First-principles data

We ran HSE on ScAlP2 (space group P3m1) (at 2 GPa) and found that its calculated band-gap energy is 2.49 eV.

We ran vdW-DF-C09 on Cs2 Hg1 Te1 (space group Fm-3m) and found that its calculated band-gap energy is 1.96 eV.

We ran GGA-PBE on As2 Pd2 Sr1 (space group I4/mmm) (+3% (001) biaxial strain) and found that its calculated band-gap energy is 0.00 eV. When unstrained As2 Pd2 Sr1 (I4/mmm) is measured, the band gap is 0 eV (a metal, no gap).

When ordered Hf<sub>0.25</sub>Zr<sub>0.25</sub>Ti<sub>0.5</sub>Si (space group Pmmm) is calculated with optB88-vdW, the calculated band-gap energy is 0.00 eV.